Computed values

| crystal | symmetry | case | method | remark | result | lab value |
|---|---|---|---|---|---|---|
| rhombohedral KIO₃ | - | - | r²SCAN | - | bulk modulus K 26 GPa | - |
| Si2As | R-3m | carriers: holes, per-atom: 0.1 | r²SCAN | - | SC transition temperature (r2SCAN, hole-doped, 0.1 h⁺/atom) 0.3 K; r2SCAN superconducting transition temperature from anisotropic theory with 0.1 holes per atom 0.7 K; e-ph coupling parameter for 0.1 doped holes per atom using the r²SCAN functional 0.35; logarithmic average phonon frequency ω_log at 0.1 holes per atom in r2SCAN 19.5 meV | - |
| NaSbO2 | Cc | - | r2SCAN+rVV10 | - | ρ 4.83 g/cm³; ΔE vs. competing phases 52 meV/atom; cohesive energy of the solid 4.02 eV per atom | - |
| barium gold tin telluride BaAu₂SnTe₄ | #23 | - | r²SCAN | - | volume per atom 35.6 Å3/atom | - |
| KNaAu4 | F-43m | - | r²SCAN | - | magnetic moment 0.00 μB/atom | - |
| molybdenum aluminum germanide Mo₃Al₂Ge₄ | #5 | - | r²SCAN | - | ΔHf -0.22 eV per atom | - |
| CdSiAs₂ | #115 | - | HSE | - | calculated Eg (direct) 0.31 eV | CdSiAs2 (I-42d): band gap = 1.6 eV |
| Pt₄SeS₃(104) | #115 | - | r²SCAN | may be polar | surface energy γ 1.04 J/m² | - |